Simulation summary

compound, symmetry, system, functional, remark, result, observed
Cr3Si (trichromium silicide), "Fm-3m, #225", -, PBEsol, -, cell volume per atom 11.2 A^3/atom, Cr3Si (Pm-3n): volume = 11.81 Å³/atom (diffraction)
CsCuZrN2, "P-4m2, #115", -, PET-MAD-S 1.6 (machine-learned potential), -, cell volume per atom 19.9 A^3/atom, -
Se (selenium), "P3121, #152", ε_biax = -0.75% in the (0001) plane, PBE+D3(BJ), -, hole effective mass m_h* harmonically averaged over directions 0.217 mₑ, "unstrained Se (trigonal, P3121): hole mass = 1.4 m_e (density-of-states)"
LiLaSn2O6, "Pmm2, #25", -, PBE+D3(BJ), doubtful, hole effective mass m_h* harmonically averaged over directions 1.839 mₑ, -
Au3TaSe3S, "R3m, #160", -, PBE, without LO-TO splitting, ω_max(Γ) 356 cm-1, -
rock-salt MgS, Fm-3m, -, GW (G₀W₀@PBE), -, calculated minimum direct band gap 5.203 eV, -
ordered SnZr0.5Ti0.5O3, "P4/mmm, #123", -, SevenNet-l3i5 (machine-learned potential), -, formation energy from the elements -2.21 eV per atom, -
CuGaS2 (copper gallium sulfide), "P3m1, #156", ε_biax = -2% in the (10-10) plane, r2SCAN, -, calculated E_gap 0.00 eV, "unstrained CuGaS2 (chalcopyrite, I-42d): band gap = 2.4 eV"